Task: estimate the PBEsol result for MnCdSn2N2P2 (P3m1) (1 + 1 superlattice).
Answer: calculated band gap 0.00 eV

Q: What does SevenNet-l3i5+D3(BJ) (machine-learned potential) give for HfZrTiSnO8 (P2) (1 + 1 superlattice)?
A: The energy of formation is -2.89 eV/atom.

Task: estimate the r2SCAN result for a two-dimensional (2D) nanosheet of tungsten(IV) selenide (WSe2) (remark: doubtful: it includes the strain energy of another functional's geometry).
Answer: energy of formation -0.61 eV/atom

Task: estimate the PBE+D3(BJ) result for TaSnS4 (P2/m).
Answer: density of states within about 0.4 eV of the Fermi level 0.318 states/eV per atom

Task: estimate the SCAN result for a two-dimensional (2D) nanosheet of InGaS2 (two layers, turned 180°, S over a hollow) (remark: doubtful).
Answer: electron affinity 4.15 eV

Q: What does PBE give for NaLiTi4O6 (P-3m1) (2 + 2 superlattice) (remark: doubtful: the average over energy may be far from the value at the Fermi level itself, and can even change the other way)?
A: The density of states within about 0.4 eV of the Fermi level is 0.345 states/eV per atom.

Task: estimate the PET-MAD-S 1.6 (machine-learned potential) result for TiSnSi2Ge4 (P2221) (2 + 2 superlattice).
Answer: bulk modulus 65 GPa

Q: What does HSE06@PBE give for a sheet of InGaTe2 (two layers, turned 180°, Te over a hollow)?
A: The calculated band gap is 1.27 eV.

Task: estimate the PET-OMAD-S (machine-learned potential) result for Au2CuPdIn3Sn (Pmm2) (1 + 1 superlattice).
Answer: volume 19.1 Å³/atom

Q: What does PBEsol give for Cd2Hg2Zn2Se3S3 (Pc) (2 + 2 superlattice)?
A: The volume is 24.7 Å³/atom.

Task: estimate the PBEsol result for Nb2TiVSi4 (Pmm2).
Answer: density of states within about 0.4 eV of the Fermi level 0.558 states/eV per atom

Q: What does GFN1-xTB (tight binding) give for zinc-blende SiGe (1 + 1 superlattice)?
A: The volume is 23.1 Å³/atom.

Task: estimate the r2SCAN result for CaMg2Bi2 (P-3m1).
Answer: hole mass (harmonic mean over directions) 0.148 m_e
Experiment gives it a hole mass of 0.46 m_e (single crystal, density-of-states mass from room-temperature Seebeck and Hall data).

Task: estimate the PBE result for In2IBr (Amm2) (1 + 1 superlattice).
Answer: hole mass (harmonic mean over directions) 0.222 m_e

Task: estimate the GLLB-SC result for GaN (P63/mmc).
Answer: mean electron mass 0.17 m_e
As measured, GaN (wurtzite) has an electron mass of 0.2 m_e (Gamma valley).

Q: What does WC give for TaNb2C3 (Cm)?
A: The density of states within about 0.4 eV of the Fermi level is 0.763 states/eV per atom.

Q: What does rVV10 give for LiInAu2B4C4 (P-3m1) (2 + 2 superlattice)?
A: The density is 7.103 g/cm³, the mean distance to the nearest neighbour is 1.951 Å, the lattice constant a is 2.765 Å, the lattice constant c is 42.85 Å, the mean distance from Li to its 12 nearest neighbours is 2.362 Å and the mean distance from In to its 12 nearest neighbours is 2.942 Å.

Q: What does PET-OMAD-S (machine-learned potential) give for Pt2GeSi (Pmc21)?
A: The volume is 15.5 Å³/atom.

Task: estimate the PBEsol result for TiSnSe4 (I-4) (1 + 1 superlattice).
Answer: energy of formation -0.53 eV/atom

Q: What does PBEsol give for HfTi (P-6m2) (1 + 1 superlattice)?
A: The density is 9.775 g/cm³, the mean distance to the nearest neighbour is 2.965 Å, the lattice constant a is 3.051 Å, the lattice constant c is 4.771 Å, the mean distance from Hf to its 12 nearest neighbours is 3.008 Å and the mean distance from Ti to its 12 nearest neighbours is 3.008 Å.

Q: What does LDA give for InGaAl4P2As4 (Pmm2) (1 + 1 superlattice)?
A: The mean electron mass is 0.10 m_e.

Q: What does PBE give for Mg2AuAgZnCd (P-6m2) (1 + 1 superlattice)?
A: The energy of formation is -0.24 eV/atom.

Q: What does HSEsol give for a sheet of InGaSeTe (remark: doubtful)?
A: The ionization energy is 6.43 eV.

Q: What does r2SCAN give for ZrNbCN (P4/nmm) (2 + 2 superlattice)?
A: The calculated band gap is 0.00 eV.

Task: estimate the PBEsol result for Li2Mg2BiAs (Pmm2) (3 + 3 superlattice).
Answer: energy of formation -0.52 eV/atom

Task: estimate the rev-vdW-DF2 result for a two-dimensional (2D) nanosheet of vanadium(IV) telluride (VTe2).
Answer: net moment 0.33 μB/atom

Q: What does PBE give for Cu3TeSe (Pmm2) (3 + 3 superlattice)?
A: The density of states within about 0.4 eV of the Fermi level is 0.429 states/eV per atom.

Task: estimate the PBEsol result for Pb2TeSe (P4/nmm).
Answer: energy of formation -0.43 eV/atom

Q: What does r2SCAN+D3(BJ) give for a two-dimensional (2D) nanosheet of WSTe (two layers, turned 180°, S over W)?
A: The lattice constant a is 3.346 Å, the mean distance to the nearest neighbour is 2.523 Å, the height between the outermost atoms is 10.03 Å and the spacing of the two layers' centres is 6.660 Å.

Q: What does r2SCAN+D3(BJ) give for a sheet of SnSe2 (two layers, parallel, Se over Sn)?
A: The calculated band gap is 0.88 eV.

Task: estimate the WC result for Bi2FeRuO6 (R3) (1 + 1 superlattice).
Answer: spin polarisation near the Fermi level 1.59 % and largest spin moment on one atom 3.507 μB

Task: estimate the PBEsol result for Ag2InSn (P2/c) (4 + 4 superlattice).
Answer: volume 20.6 Å³/atom